DFT results

According to DFT (PBEsol), Mo2S3Te (P3m1) (-0.75% uniaxial strain along [0001]) has a calculated smallest direct gap of 0.993 eV.
At the DFT (PBE) level, 4H-ZnS (P6_3mc) (initial structure: P63mc, variant 1) shows a lattice constant a of 3.848 Å, a lattice constant c of 12.60 Å, a density of 4.006 g/cm³, a mean distance to the nearest neighbour of 2.358 Å and a shortest distance from Zn to another atom of 2.357 Å. Experimentally, it has a = 3.814, c = 12.46 Å (4H). Experimentally, ZnS (wurtzite, P63mc) has a density of 4.075 g/cm³.
At the optB88-vdW level, tetragonal GaSbP2 (P-4m2) (same cell size and shape as GaAlP2) shows a density of states within about 0.2 eV of the Fermi level of 0.562 states/eV per atom.
According to DFT (PBE), tetragonal YSc2AlN4 (I4/mmm) has a calculated band gap of 0.4 eV.
According to PBE+D3(BJ), trigonal ReMoS2Te2 (P3m1) has an elastic constant C33 of 76.09 GPa, an elastic constant C44 of 26.56 GPa and a Poisson's ratio (Hill average) of 0.218.
At the GFN1-xTB (tight binding) level, monoclinic In2Al3NP4 (Cm) (biaxial ε∥ = -2%, (010) plane) shows an energy relative to the unstrained cell of 6.573 meV/atom and a mean in-plane stress, positive in tension of -2.504 GPa.
According to DFT-LDA, tetragonal Sn2BiTaO6 (I4/m) has a lowest optical phonon at the zone centre (negative if imaginary) of -195.2 cm⁻¹.
At the DFT (PBE) level, trigonal ZrSiC2 (P3m1) shows a mean electron mass of 0.52 m_e.
According to DFT-LDA, cubic Mn6GaAgN2 (Fm-3m) (remark: doubtful) has a density of states within about 0.2 eV of the Fermi level of 1.241 states/eV per atom and a largest spin moment on one atom of 0.652 μB.
According to LDA (VWN), hexagonal WPdGe (P-62m) has a calculated band gap of 0.0 eV.
According to DFT (PBE), B1 TaC has a lattice constant a of 4.475 Å, a density of 14.30 g/cm³, a mean distance to the nearest neighbour of 2.237 Å, a shortest distance from C to its first shell of neighbours of 2.237 Å and a longest distance from C to its first shell of neighbours of 2.237 Å. As measured, TaC (Fm-3m) has a = 4.456 Å and a density of 14.48 g/cm³ (theoretical (fully dense)).
According to GLLB-SC, cubic K2SeBr6 (Fm-3m) (biaxial ε∥ = +1%, (001) plane) has a mean electron mass of 0.38 m_e.
At the DFT (PBEsol) level, tetragonal LuAlN2 (P4/mmm) (same cell size and shape as GaAlN2) shows a mean distance to the nearest neighbour of 2.070 Å and a mean distance from the Lu site to its 6 nearest neighbours of 2.070 Å.
At the DFT (PBE) level, orthorhombic GeTi2O6 (C222) (remark: doubtful) shows a mean electron mass of 1.58 m_e.
According to PET-OMAD-S+D3(BJ) (machine-learned potential), InAl2B3N6 (Amm2) (remark: without LO-TO splitting) has a top optical phonon of 1440 cm-1.
According to DFT (PBEsol), zinc-blende SiC ([001] axis strained uniaxially by -1%) has a volume of 10 Å³/atom. In the lab, unstrained SiC (F-43m) shows a volume of 10.35 Å³/atom (diffraction).
At the HSE06@PBE level, cubic KCdF3 (Pm-3m) (same cell size and shape as KZnF3) shows a calculated band gap of 5.0 eV.
At the DFT (PBE) level, HfTi3N4 (C2/m) (+1.2% biaxial strain in the (100) plane) shows a density of states within about 0.4 eV of the Fermi level of 0.416 states/eV per atom, an energy relative to the unstrained cell of 4.684 meV/atom and a mean in-plane stress, positive in tension of 6.043 GPa.
According to PBEsol+U, orthorhombic Sr2CuO3 (Immm) ([010] axis strained uniaxially by +0.75%) has a calculated band gap of 0.0 eV. When unstrained Sr2CuO3 (single-chain cuprate, Immm) is measured, the band gap is 1.5 eV.
At the PET-MAD-S 1.6 (machine-learned potential) level, cubic LiAg2Al (Fm-3m) shows a longitudinal speed of sound in a polycrystal of 4.367 km/s, a transverse speed of sound in a polycrystal of 2.361 km/s and an elastic Debye temperature of 314.1 K.
According to HSE06@PBE, LaBiAl2O6 (R32) has a calculated smallest direct gap of 4.055 eV.
According to PBE+U, triclinic Li2Ag3MnF8 (P1) has a net moment of 0.3 μB/atom.
At the HSE06 hybrid DFT level, zinc-blende CdS (at 4 GPa) shows a calculated band gap of 2.3 eV. As measured, CdS (sphalerite, F-43m) at ambient pressure has a band gap of 2.42 eV (298 K).
At the DFT (PBEsol) level, PbSrRu2O6 (Imm2) shows an energy of formation of -1.5 eV/atom.
According to revPBE, cubic Co2FeAl (Fm-3m) (remark: doubtful) has a density of states within about 0.2 eV of the Fermi level of 0.254 states/eV per atom and a spin polarisation near the Fermi level of 71.73 %.
At the revPBE level, hexagonal NiAg (P-6m2) shows a bulk modulus of 124 GPa.
According to DFT (PBEsol), trigonal Bi2YLuO6 (P3m1) has a hole mass (harmonic mean over directions) of 0.542 m_e.
At the HSE06@PBE level, tetragonal SrHfSe3 (P4mm) shows a calculated smallest direct gap of 1.892 eV.
According to SevenNet-0 (machine-learned potential), trigonal CrNiTe2 (P-3m1) ([11-20] axis strained uniaxially by -1.5%) has an energy relative to the unstrained cell of -8.088 meV/atom and a uniaxial stress, positive in tension of 2.345 GPa.
According to DFT (PBE), cubic Hg3Ni2Sb3 (Pn-3m) has an energy of formation of 0.4 eV/atom.
According to DFT (PBEsol), trigonal ordered Sn1.5Si1.5C (P3m1) (same cell size and shape as Ge3Si3C2) has a density of states within about 0.2 eV of the Fermi level of 0.411 states/eV per atom.
According to DFT (PBEsol), Rh2O3(II)-type Ga2O3 has a volume of 9 Å³/atom. As measured, Ga2O3 (C2/m) has a volume of 10.44 Å³/atom (273 K, diffraction).